DFT results

| Crystal | Symmetry | System | Functional | Mean atomic volume [Å^3/atom] | experiment |
|---|---|---|---|---|---|
| Cd2ZnS2Se | #156 | - | Stillinger-Weber (force field) | 24 | - |
| Sr2TiSnO6 | P4/mmm | at 4 GPa | PET-MAD-S 1.6+D3(BJ) (machine-learned potential) | 12 | - |
| MgZn4O5 | #156 | - | MACE-MPA-0 (machine-learned potential) | 12 | - |
| ZrTi3O8 | #21 | under uniaxial strain of +2% in the [001] direction | GFN1-xTB (tight binding) | 11 | - |
| PtSTe | #160 | - | r²SCAN+D3(BJ) | 22 | - |
| Ga2PAs | #35 | under uniaxial strain of -1% in the [100] direction | PBEsol | 21 | - |
| Ti8CN3 | #21 | +2.4% biaxial strain parallel to (001) | PBEsol | 13 | - |
| LiIn3O2 | #166 | - | PBEsol | 19 | - |
| Na2TaNbO6 | R3 | -1.5% biaxial strain in the (0001) plane | SevenNet-0+D3(BJ) (machine-learned potential) | 12 | - |
| 2H-WSSe | #186 | - | PBE+D3(BJ) | 19 | - |
| alpha-cristobalite silicon dioxide | - | under uniaxial strain of +1.2% in the [100] direction | non-SCC DFTB (tight binding) | 14 | unstrained SiO2 (P41212): volume = 14.27 Å³/atom (296 K, diffraction) |
| LuScAl2O6 | R3 | - | r2SCAN | 10 | - |